According to PBE0@PBE, the neutral Si vacancy in rhombohedral Hf₃Si₃N₈ in #146 (calculated in a cell of 28 atoms) (remark: doubtful) has a computed largest gap near E_F of 2.012 eV.

According to PBEsol, a neutral P-on-In antisite (site 2 of 3) in In3Ga2AlP6 in P3m1 (36-atom cell) has a computed largest gap near E_F of 0.217 eV and a computed E_LUMO − E_HOMO of 0.000 eV.

At the r2SCAN level, the neutral Se self-interstitial in trigonal MgZn₅Se₃Te₃ in #156 (calculated in a cell of 36 atoms) shows a computed largest gap near E_F of 1.014 eV and a computed E_LUMO − E_HOMO of 1.014 eV.

At the PBE0 level, monoclinic MnZn₂Te₃ in #8 shows a computed largest gap near E_F of 3.120 eV, a computed E_LUMO − E_HOMO of 3.120 eV and a maximum spin magnetic moment on a single atom of 4.442 μB.

Experimentally, Mg0.25Zn0.75O (alloy, P63mc) has a band gap of 3.83 eV (film, optical absorption). At the HSE06@PBE level, a neutral Mg-on-Zn antisite defect in cubic ordered Mg₀.₂₅Zn₀.₇₅O in #215 (calculated in a cell of 32 atoms) shows a computed largest gap near E_F of 3.114 eV and a computed E_LUMO − E_HOMO of 3.114 eV.

At the B3LYP level, trigonal Al₆PAs₂Sb₃ in #156 shows a computed largest gap near E_F of 1.600 eV and a computed E_LUMO − E_HOMO of 1.600 eV.

At the mBJ level, Al replacing Ti in cubic Ni₂TiO₄ in #227 (with 25% aluminum) shows a computed largest gap near E_F of 2.781 eV and a computed E_LUMO − E_HOMO of 0.000 eV.

In the lab, undoped PbTe (phase not stated) shows a band gap of 0.3 eV (thermal gap from high-temperature conductivity, approximate, intrinsic conductivity slope). According to LDA, the neutral Pb vacancy in tetragonal PbTe in #139 (32-atom simulation cell, +1% equibiaxial strain parallel to (001)) has a computed largest gap near E_F of 0.544 eV and a computed E_LUMO − E_HOMO of 0.000 eV.

According to PBEsol, a neutral Sc-on-In antisite in ScInN2 in R-3m (28-atom cell) has a computed largest gap near E_F of 1.682 eV and a computed E_LUMO − E_HOMO of 1.682 eV.

Measurements on Ga0.75Al0.25As (alloy, F-43m) find a band gap of 1.81 eV (film, 300 K, direct, reflectivity). At the HSE06 level, the neutral As vacancy (site 1 of 4) in trigonal ordered Ga₀.₇₅Al₀.₂₅As in #156 (calculated in a cell of 32 atoms) shows a computed largest gap near E_F of 0.404 eV and a computed E_LUMO − E_HOMO of 0.000 eV.

As measured, GeO2 (P42/mnm) has a band gap of 4.68 eV (rutile, 10 K, optical absorption). According to PBEsol, rutile GeO₂ has a computed largest gap near E_F of 1.566 eV and a computed E_LUMO − E_HOMO of 1.566 eV.

At the PBE level, the neutral Sb vacancy in cubic ordered InSb₀.₂₅As₀.₇₅ in #215 (calculated in a cell of 32 atoms) (remark: doubtful: the moment doesn't fit the electron count, so bands are partly filled on this k-mesh) shows a computed largest gap near E_F of 0.315 eV and a computed E_LUMO − E_HOMO of 0.000 eV.

In the lab, MgSiN2 (Pna21) shows a band gap of 5.6 eV (X-ray emission and absorption). At the HSE03 level, beta-NaFeO2-type MgSiN₂ shows a computed largest gap near E_F of 5.271 eV and a computed E_LUMO − E_HOMO of 5.271 eV.

According to PBEsol, S replacing P (site 2 of 3) in monoclinic InGa₅P₃As₃ in #8 (with 16.7% sulfur) has a computed largest gap near E_F of 0.573 eV and a computed E_LUMO − E_HOMO of 0.000 eV.

According to HSE06@PBE, the neutral Ge vacancy (site 1 of 3) in triclinic ordered Si₀.₅Ge₁.₅N₂O in #1 (calculated in a cell of 30 atoms) (remark: doubtful) has a computed largest gap near E_F of 1.767 eV.

In the lab, CsCdBr3 (P63/mmc) shows an optical gap of 4.1 eV (experimental value quoted from earlier work). According to SCAN, hexagonal CsCdBr₃ has a computed largest gap near E_F of 3.488 eV and a computed E_LUMO − E_HOMO of 3.488 eV.

Experiment gives undoped SrS (Fm-3m) a band gap of 4.1 eV. According to PBE, I replacing S in NaCl-type SrS (1 out of 16) (remark: doubtful: the moment doesn't fit the electron count, so bands are partly filled on this k-mesh) has a computed largest gap near E_F of 2.553 eV and a computed E_LUMO − E_HOMO of 0.000 eV.

At the PW91 level, rhombohedral ordered ZnGa₀.₅Al₁.₅O₄ in #166 shows a computed largest gap near E_F of 3.667 eV and a computed E_LUMO − E_HOMO of 3.667 eV.

According to HSE06@PBE, the neutral As vacancy in ilmenite-type LiAsO₃ (calculated in a cell of 40 atoms) has a computed largest gap near E_F of 2.817 eV, a computed E_LUMO − E_HOMO of 0.974 eV, a net spin magnetic moment per cell of 5.001 μB and a maximum spin magnetic moment on a single atom of 0.398 μB.

At the PBE+D3 level, monoclinic MgZn₅O₆ in #8 shows a computed largest gap near E_F of 1.092 eV and a computed E_LUMO − E_HOMO of 1.092 eV.

According to B3LYP, the neutral Pt vacancy (next to 6 S) in trigonal SnPt₂S₃Se₃ in #156 (calculated in a cell of 36 atoms) (remark: doubtful: the k-mesh, or the interpolation on it, may be too coarse) has a computed largest gap near E_F of 0.580 eV and a computed E_LUMO − E_HOMO of 0.580 eV.

As measured, undoped AlP (zincblende, F-43m) has a band gap of 2.45 eV (298 K, indirect). According to PBEsol, Ge replacing Al in zinc-blende AlP (1 out of 16) has a computed largest gap near E_F of 1.438 eV and a computed E_LUMO − E_HOMO of 0.000 eV.

At the PBEsol level, H replacing O (next to 3 In and 1 Zn) in tetragonal ordered Cd₀.₅Zn₀.₅In₂O₄ in #119 (1 out of 16) shows a computed largest gap near E_F of 1.641 eV and a computed E_LUMO − E_HOMO of 0.000 eV.

Experimentally, undoped SiC (2H, P63mc) has a band gap of 3.2 eV. According to revPBE+D3(BJ), P replacing C in wurtzite SiC (1 out of 24) has a computed largest gap near E_F of 2.051 eV and a computed E_LUMO − E_HOMO of 0.000 eV.